First-principles data

Crystal & Symmetry & Case & expt. & Theory & Remark & Result \\
\hline
Hf$_2$SnGeO$_8$ & #71 & - & - & DFT-PBEsol & - & cell parameter a 6.248 Å; unit cell dimension b 6.668 Å; lattice parameter c 6.714 Å; theoretical density 8.028 g/cm^3; mean nearest-neighbor separation 1.974 Å; shortest Sn nearest-neighbour distance 2.016 Å \\
marcasite FeTe2 & Pnnm & - & - & PET-OMat-S (machine-learned potential) & without LO-TO splitting & highest-frequency Γ mode without LO–TO splitting 257 cm-1 \\
HfSnO$_4$ & #65 & - & - & DFT (LDA) & - & formation energy from the elements -2.9 eV/atom \\
α-molybdenum monoboride & - & +3% biaxial strain in the (100) plane & - & PET-OMAD-S (machine-learned potential) & - & energy relative to the unstrained structure 27.91 meV atom⁻¹; half-trace of the in-plane stress tensor (compression negative) 13.99 GPa \\
CoNiSi$_4$ & #12 & -2.4% uniaxial strain along [100] & - & DFT-PBEsol & - & cell parameter a 12.21 Å; unit cell dimension b 3.781 Å; lattice parameter c 6.591 Å; theoretical density 5.088 g/cm^3; mean nearest-neighbor separation 2.279 Å; shortest Ni nearest-neighbour distance 2.284 Å \\
Ni$_3$Zn$_3$Sn$_2$ & #25 & - & - & DFT (LDA) & doubtful: it includes the strain energy of another functional's geometry & formation energy from the elements 0.0 eV/atom \\
Ga$_3$AlO$_6$ & #8 & -1.5% biaxial strain in the (010) plane & Al0.5Ga1.5O3 (alloy, monoclinic beta, C2/m): band gap = 5.15 eV (film, XPS energy loss onset) & TASK & - & calculated E$_{gap}$ 4.6 eV \\
Cs$_4$Au$_6$S$_5$ & #157 & +4.5% biaxial strain in the (0001) plane & - & DFT-r2SCAN & - & electron effective mass 0.89 m_0 \\
CoFe3 & P4/mmm & - & - & EAM (force field) & - & average volume per atom 12 Å^3/atom \\
Sb$_4$S$_3$SeTe$_2$ & - & 2D sheet, +4% uniaxial strain along a shortest lattice vector & - & SCAN & doubtful & electron affinity 4.8 eV \\
HfZr2O6 & P-3m1 & - & - & DFT-PBE & - & formation energy from the elements -3.4 eV/atom \\
W$_2$Nb$_2$Si$_3$Ge & #25 & - & - & vdW-DF & - & formation energy from the elements 0.0 eV/atom \\
YReRu2Si2 & Cmmm & +2% uniaxial strain along [100] & - & AM05 & doubtful & mean density of states in a window of roughly ±0.2 eV centred on E$_F$ 0.814 states/eV per atom \\
CuAu-I-type MnPd & - & - & MnPd (CuAuI type, P4/mmm): ordered moment = 4.4 μB (for Mn, 298 K, neutron diffraction) & DFT-PBEsol & not the ground state & mean magnitude of the group velocity on the Fermi surface 5.863 10⁵ m/s; spin polarisation near the Fermi level -36.96 %; largest atomic spin magnetic moment 3.832 μB \\
Nb$_4$TiCN$_4$ & #160 & at 7.5 GPa & - & DFT-r2SCAN & - & mean density of states in a window of roughly ±0.2 eV centred on E$_F$ 0.413 states/eV per atom \\
ScInO$_2$Se & #10 & at 10 GPa & - & DFT-PBEsol & - & d$_{max}$ from Sc to its first coordination shell 1.964 Å; relative volume variation -9.385 % \\
Mo (molybdenum) & #229 & - & - & MS2 & - & mean density of states in a window of roughly ±0.2 eV centred on E$_F$ 0.588 states/eV per atom; mean magnitude of the group velocity on the Fermi surface 8.106 10⁵ m/s \\
WMoO$_6$ & #25 & -2% biaxial strain in the (010) plane & - & PET-OMat-S (machine-learned potential) & - & average volume per atom 14 Å^3/atom \\
Ge$_2$SbAlTe$_5$ & #156 & - & - & rVV10 & - & formation energy from the elements -0.2 eV/atom \\
Ba$_2$H$_6$CoO$_6$ & #14 & - & - & DFT-HSE06 & - & magnetic moment per atom 0.2 μB/atom \\
MgIn & #123 & -2% biaxial strain in the (110) plane & - & AM05 & without LO-TO splitting & highest-frequency Γ mode without LO–TO splitting 225 cm-1 \\
Ge$_2$Si & #74 & +1.5% shear strain between [001] and [100] & - & DFT-r2SCAN & - & mean nearest-neighbor separation 2.404 Å; shortest Ge nearest-neighbour distance 2.410 Å; d$_{max}$ from Ge to its first coordination shell 2.453 Å \\
CuTlSSe & Pmm2 & - & - & DFT-PBEsol & - & formation energy from the elements -0.2 eV/atom \\
VMoS$_2$Se$_2$ & #187 & - & - & DFT (LDA) & - & magnetic moment per atom 0.1 μB/atom \\